formula & space group & system & method & result & measured \\
\hline
hematite (Fe2O3) & - & - & r²SCAN & E_coh 5.25 eV/atom & cohesive energy = 2404.3 kJ/mol, or 4.9838 eV per atom (298.15 K, atomisation enthalpy at 298 K) \\
MgCaSi2O6 diopside & - & - & optB86b-vdW & polycrystalline shear modulus G 70.1 GPa; isotropic modulus of elasticity E 174 GPa; Poisson's ratio (polycrystalline average) 0.241; elastic modulus C11 210 GPa; elastic modulus C12 74.6 GPa; elastic modulus C13 58.6 GPa & shear modulus = 67 GPa (pyroxene, 300 K), Young's modulus = 170 GPa (diopside, sintered bioceramic), Poisson's ratio = 0.26 (diopside) \\
rock-salt EuO & - & - & GGA-PBE & a-axis lattice constant 5.062 Å & a = 5.144 Å (rock salt, 300 K) \\
CuAl2-type FeGe2 & - & - & PBE+D3 & a-axis lattice constant 5.840 Å; lattice constant c 4.885 Å & a = 5.909, c = 4.955 Å (CuAl2 type, neutron diffraction) \\
zinc-blende ZnSe & - & - & HSE06+D3 & static dielectric constant ε_0 8.7 & static permittivity = 9.1 (unclamped) \\
K2Zn(CN)4 & Fd-3m & - & r2SCAN0 & elastic modulus C33 27.4 GPa; elastic modulus C44 3.7 GPa; elastic modulus C66 3.7 GPa & - \\
antifluorite K2O & - & - & BEEF-vdW & enthalpy of formation -1.07 eV/atom & formation enthalpy = -86.4 kcal/mol (anti-fluorite, 298 K) \\
yttrium iron garnet (Fe5Y3O12) & - & - & r2SCAN+D3 & spin contribution to the Fe magnetic moment 3.83 Bohr magnetons & ordered moment = 3.75 μB (garnet, for Fe, octahedral (a) site, polarized neutron diffraction) \\
cotunnite-type PbBr2 & - & - & BLYP & computed bandgap 2.69 eV & band gap = 4.23 eV (from exciton spectrum) \\
Cs2W3O12Te & P63 & - & revTPSS & volume per atom 16.4 A^3/atom & volume = 16.03 Å³/atom (296 K, diffraction) \\
CdEuGeS4 & Ama2 & - & r2SCANh & computed bandgap 1.45 eV & band gap = 2.5 eV \\
AlSb & F-43m & - & B3LYP & computed direct band gap 2.25 eV & smallest direct gap = 2.22 eV (zincblende, 298 K, electroreflectance) \\
Pb3BiP3O12 & Cc & - & B3LYP & computed bandgap 5.35 eV & - \\
BiSbTeSe2 & R3m & structure relaxed with r2SCAN+rVV10 & r²SCAN & electronic dielectric constant 21.1 & BiSbTeSe2 (alloy, R-3m): electronic permittivity = 35 (in the basal plane, infrared reflectance and interference fringes) \\
Al2Li3 & R-3m & - & r2SCAN+rVV10 & enthalpy of formation -0.19 eV/atom & - \\
orthorhombic BaBr2 & - & - & revPBE & a-axis lattice constant 8.493 Å; unit-cell parameter b 5.226 Å; lattice constant c 10.324 Å & a = 8.276, b = 4.956, c = 9.919 Å (quoted from Brackett et al., on the paper's own axes) \\
FeKO2 & Pbca & - & r2SCAN+D4 & spin contribution to the Fe magnetic moment 3.49 Bohr magnetons & ordered moment = 3.91 μB (for Fe, neutron powder diffraction) \\
chalcopyrite AgFeSe2 & I-42d & - & optB88-vdW & a-axis lattice constant 5.919 Å; lattice constant c 10.935 Å & - \\
Cs2In2Te6O16 & P-1 & - & B3LYP & volume per atom 19.7 A^3/atom & volume = 17.95 Å³/atom (298 K, diffraction) \\
GaPd & P213 & - & MS2 & longitudinal wave velocity v_l 4.88 km/s; transverse sound velocity 2.47 km/s; T_D 338 K & - \\
LiH & Fm-3m & - & vdW-DF3-opt2 & elastic modulus C33 83.1 GPa; elastic modulus C44 50.4 GPa; elastic modulus C66 50.4 GPa & C44 = 46.04 GPa (single crystal, 298 K, natural Li isotopes, adiabatic) \\
PbF2 & Fm-3m & - & r2SCAN0 & static dielectric constant ε_0 34.7 & static permittivity = 29 (fluorite, single crystal, 298 K) \\
B11 AgTi & P4/nmm & - & DFT-LDA & a-axis lattice constant 2.838 Å; lattice constant c 7.951 Å & a = 4.11 Å (tP4) \\
Gd5Si3 & P63/mcm & - & LAK & enthalpy of formation -0.61 eV/atom & - \\